{"formula": "ZnSnO2", "sg": "Imma", "case": "at 4 GPa", "xc": "DFT-r2SCAN", "a [Å]": 5.395, "b [Å]": 5.499, "c-axis lattice parameter [Å]": 8.256, "density [g cm⁻³]": 5.860, "average nearest-neighbor distance ⟨dNN⟩ [Å]": 2.045, "shortest Sn–neighbor distance in the first coordination shell [Å]": 2.190}
{"formula": "ordered Hf0.4Zr0.6N", "sg": "I4/mmm", "xc": "PET-OMat-S (machine-learned potential)", "single-crystal elastic constant C44 [GPa]": 100.9, "VRH Poisson's ratio": 0.272, "longitudinal wave velocity of the polycrystalline aggregate [km s⁻¹]": 6.550, "transverse acoustic velocity vT in polycrystalline form [km s⁻¹]": 3.665, "θD from the mean sound velocity [K]": 531.4}
{"formula": "TiO2", "sg": "P42/nmc", "case": "lattice fixed to that of ZrO2", "xc": "GLLB-SC", "calculated bandgap energy [eV]": 3.42, "measured": "unstrained TiO2 (anatase, I41/amd): band gap = 3.3 eV (powder, UV-vis diffuse reflectance)"}
{"formula": "ZrNb3Mo2N6", "sg": "P3m1", "case": "-1.2% (0001) biaxial strain", "xc": "DFT-PBE", "electronic density of states near the Fermi level (within about 0.4 eV) [states/eV per atom]": 0.356, "energy relative to the unstrained structure [meV/atom]": 6.159, "mean in-plane normal stress in the tension-positive convention [GPa]": -7.606}